Simulation summary

Task: estimate the r2SCAN result for rock-salt NaBr(110) surface in Fm-3m (thickness t = 4.2 Å).
Answer: EA 1.8 eV
Measurements on NaBr (Fm-3m) find an electron affinity of 0.4 eV (experimental parameter quoted from the review by Poole et al.).

Task: estimate the PBE result for phase V Na2SO4(001) surface (thickness t = 12.5 Å).
Answer: surface energy 0.3 J m⁻²

Task: estimate the PBEsol result for eta-AuSn4(001) surface in Ccce (thickness t = 9.7 Å).
Answer: mean nearest-neighbour distance 2.779 Å, vertical distance between the film's topmost and bottommost nuclei 8.667 Å and minimum atomic pair distance r_min 2.731 Å

Q: What does PBEsol give for TiMoCoAu(110) surface in P4mm (thickness t = 6.7 Å)?
A: The electron work function is 4.6 eV.

Q: What does r2SCAN give for an oxygen dopant on a nitrogen site (next to 3 Hf, 2 Ti and 1 Zr) in Hf2ZrTiN4 in P2/m (x_O = 25%)?
A: The cell length a is 5.486 Å, the lattice parameter b is 3.194 Å, the c lattice constant is 5.483 Å, the average distance from the impurity site to the 6 nearest atoms is 2.344 Å and the change in cell volume per atom is 1.003 %.

Task: estimate the LDA result for CoPtAl2(110) surface in P4/mmm (thickness t = 6.4 Å) (remark: doubtful: it includes the strain energy of another functional's geometry).
Answer: surface energy 1.9 J m⁻²

Task: estimate the PBE+rVV10L result for TaWS4 in Pmma (remark: doubtful: it includes the strain energy of another functional's geometry).
Answer: formation enthalpy -1.0 eV/atom

Task: estimate the r2SCAN result for an antimony dopant on a sulfur site in a sheet of WSSe (1/12 substitution) (remark: doubtful: the moment doesn't fit the electron count, so bands are partly filled on this k-mesh).
Answer: total spin magnetic moment of the cell 0.783 μB and largest atomic spin magnetic moment 0.095 μB

Q: What does PBE give for the (0001) surface of trigonal Te in P3121 (9.9 Å film)?
A: The mean nearest-neighbour distance is 2.817 Å, the vertical distance between the film's topmost and bottommost nuclei is 7.118 Å and the minimum atomic pair distance r_min is 2.733 Å.

Q: What does LDA give for MgSn5O6 in Pm (remark: doubtful: it includes the strain energy of another functional's geometry)?
A: The formation enthalpy is -1.5 eV/atom.

Q: What does PBEsol give for AgReO4 in I4_1/a (remark: doubtful: it includes the strain energy of another functional's geometry)?
A: The formation enthalpy is -1.2 eV/atom.
When it is measured, the formation enthalpy is -736.4 kJ/mol.

Q: What does PBE give for HfSnSSe3 in P3m1?
A: The calculated largest gap near E_F is 0.306 eV and the calculated HOMO-LUMO gap is 0.306 eV.

Q: What does PBE give for YScO3(100) surface in Pnma (thickness t = 11.5 Å)?
A: The surface energy is 1.2 J m⁻².

Q: What does PBE give for a neutral vacancy on the gallium sublattice (site 1 of 3) in Ga3Al2P5 in Cm (30-atom supercell, elemental reference states)?
A: The defect formation enthalpy ΔH_f is 4.3 eV.

Q: What does PBEsol give for LaYTa2O8 in P2?
A: The orientationally averaged effective hole mass (harmonic average) is 1.984 m₀ and the ΔE_mix vs. P2/c YTaO4 and P2/c LaTaO4 is 12.76 meV/atom.

Task: estimate the PBE result for the (0001) surface of Pb3Sn in P63/mmc (11.3 Å film).
Answer: calculated electronic band gap 0.0 eV

Task: estimate the r2SCAN result for Pb substituting for Zr in Hf3ZrMo2N6 in R3 (1 in 4).
Answer: energy of substitution 5.6 eV

Task: estimate the r2SCAN result for a neutral vacancy on the tin sublattice in α-SnO in P4/nmm (32-atom supercell at -0.75% equibiaxial strain parallel to (001), O-rich growth conditions) (remark: doubtful: it includes the strain energy of another functional's geometry).
Answer: defect formation enthalpy ΔH_f -1.0 eV

Q: What does PBE give for a boron dopant on a carbon site in TaNbC in P3m1 (1/9 substitution)?
A: The N(E) within ~0.4 eV of E_F is 0.401 states/eV per atom.

Q: What does HSE06 give for zinc-blende InN(110) surface (thickness t = 10.7 Å)?
A: The IP is 5.8 eV.

Task: estimate the PBEsol result for InGa5As6(10-10) surface in P31m (thickness t = 6.1 Å).
Answer: calculated E_g^dir 1.347 eV

Task: estimate the PBEsol result for TiRhCoAl(110) surface in P4mm (thickness t = 4.2 Å).
Answer: N(E) within ~0.2 eV of E_F 0.775 states/eV per atom

Q: What does PBE+D3(BJ) give for a platinum dopant on a selenium site (site 2 of 2) in KRb3Se2Br6Cl6 in R3m (1/4 substitution)?
A: The cell length a is 7.272 Å, the c lattice constant is 35.21 Å, the average distance from the impurity site to the 6 nearest atoms is 2.419 Å and the change in cell volume per atom is -0.933 %.

Q: What does PBE+D3 give for a free-standing 2D crystal of In2TeSe in Cm (2-layer) (remark: doubtful)?
A: The IP is 5.2 eV.